First-principles data

compound, symmetry, experiment, method, remark, result
Cs2CdCoO4 (cesium cadmium cobalt oxide), P21/m, -, r2SCAN+U, -, largest atomic moment 2.93 μB; magnetisation 0.00 T; lead of parallel spins over the best other order -34 meV per magnetic atom
MnSbO4, P-1, -, DFT (PBE), -, largest atomic moment 3.09 μB; magnetisation 0.00 T; lead of parallel spins over the best other order -50 meV per magnetic atom
LiTiCl4, I-4m2, -, r2SCAN+U, -, largest atomic moment 0.83 μB; magnetisation 0.00 T; lead of parallel spins over the best other order -17 meV per magnetic atom
AsCrO3, R-3, -, r2SCAN+U, -, largest atomic moment 2.38 μB; magnetisation 0.00 T; lead of parallel spins over the best other order -106 meV per magnetic atom
Cr2H6MnO12V3, P1, -, r2SCAN+U+rVV10, the magnetic order is undecided, largest atomic moment 4.04 μB; magnetisation 0.12 T; lead of parallel spins over the best other order -2 meV per magnetic atom
La3Mn2Fe3O12, R3, -, r2SCAN meta-GGA, the magnetic order is undecided, largest atomic moment 4.15 μB; magnetisation 0.15 T; lead of parallel spins over the best other order -164 meV per magnetic atom
MgFeCrO4, Imma, -, r2SCAN+U, -, largest atomic moment 4.01 μB; magnetisation 0.31 T; lead of parallel spins over the best other order -38 meV per magnetic atom
AgFe2O4, P-1, -, r2SCAN meta-GGA, -, largest atomic moment 3.82 μB; magnetisation 0.26 T; lead of parallel spins over the best other order -87 meV per magnetic atom
RbCaCrF5 (rubidium calcium chromium fluoride), Pmmm, -, r2SCAN+U+rVV10, -, largest atomic moment 2.92 μB; magnetisation 0.00 T; lead of parallel spins over the best other order -18 meV per magnetic atom
calcite-type BO3V, R-3c, net moment 0.362 μB/atom (from static magnetisation), r2SCAN+U, -, largest atomic moment 1.61 μB; magnetisation 0.52 T; lead of parallel spins over the best other order 7 meV per magnetic atom
RbMnFeF6, P4/nmm, -, r2SCAN+U, -, largest atomic moment 4.13 μB; magnetisation 0.00 T; lead of parallel spins over the best other order -113 meV per magnetic atom
AgFeO4Si, I-4, -, r2SCAN+rVV10, -, largest atomic moment 3.70 μB; magnetisation 0.00 T; lead of parallel spins over the best other order -8 meV per magnetic atom
monoclinic double perovskite CoO6Pb2Te, P21/c, "ordered moment 2.43 μB (for Co, at 5 K, by neutron diffraction, on a powder)", r2SCAN+U, -, largest atomic moment 2.63 μB; magnetisation 0.00 T; lead of parallel spins over the best other order -14 meV per magnetic atom
Ge3MnO7, R-3, -, r2SCAN+U+rVV10, -, largest atomic moment 4.11 μB; magnetisation 0.00 T; lead of parallel spins over the best other order -1.5 meV per magnetic atom
MgCoGe (magnesium cobalt germanide), P4/nmm, -, r2SCAN+rVV10, the magnetic order is undecided, largest atomic moment 0.23 μB; magnetisation 0.00 T; size of the spin polarisation at Fermi level 0.0 %; lead of parallel spins over the best other order -0.1 meV per magnetic atom
Ca2Ni3O6 (calcium nickel oxide), C2/m, -, r2SCAN meta-GGA, the magnetic order is undecided, largest atomic moment 1.61 μB; magnetisation 0.00 T; lead of parallel spins over the best other order -1 meV per magnetic atom
Br2Cl7Cr2Cs3, Cm, -, r2SCAN+U, the magnetic order is undecided, largest atomic moment 2.71 μB; magnetisation 0.00 T; lead of parallel spins over the best other order 0.0 meV per magnetic atom
Li-Tb-Cd compound Li7TbCd2, P4/mmm, -, r2SCAN meta-GGA, 4f moments left out; the magnetic order is undecided, largest atomic moment 0.11 μB; magnetisation 0.01 T; size of the spin polarisation at Fermi level 13 %; lead of parallel spins over the best other order 3 meV per magnetic atom
AgCuNiF6 (silver copper nickel fluoride), Pc, -, r2SCAN+U, -, largest atomic moment 1.64 μB; magnetisation 0.00 T; size of the spin polarisation at Fermi level 100 %; lead of parallel spins over the best other order -170.4 meV per magnetic atom
cubic perovskite TlNiF3, Pm-3m, "TlNiF3 (6H, P63/mmc): saturation moment per atom 0.084 μB (77 K)", r2SCAN meta-GGA, -, largest atomic moment 1.70 μB; magnetisation 0.00 T; lead of parallel spins over the best other order -95 meV per magnetic atom
Cs3Ni2AsO2(AsO4)2, P1, -, r2SCAN+U, the magnetic order is undecided, largest atomic moment 1.72 μB; magnetisation 0.00 T
Li4Cr3MoO8 (lithium chromium molybdenum oxide), R-3m, -, HSE06 hybrid DFT, -, largest atomic moment 2.44 μB; magnetisation 0.00 T
U-Sc-Hf-Pt compound USc2Hf2Pt5, Cmcm, -, r2SCAN meta-GGA, -, largest atomic moment 2.02 μB; magnetisation 0.00 T; size of the spin polarisation at Fermi level 0.0 %; lead of parallel spins over the best other order -12 meV per magnetic atom
Co3Al2Si (cobalt aluminum silicide), P-3m1, -, DFT (PBE), -, largest atomic moment 0.51 μB; magnetisation 0.22 T; size of the spin polarisation at Fermi level 67 %; lead of parallel spins over the best other order 21 meV per magnetic atom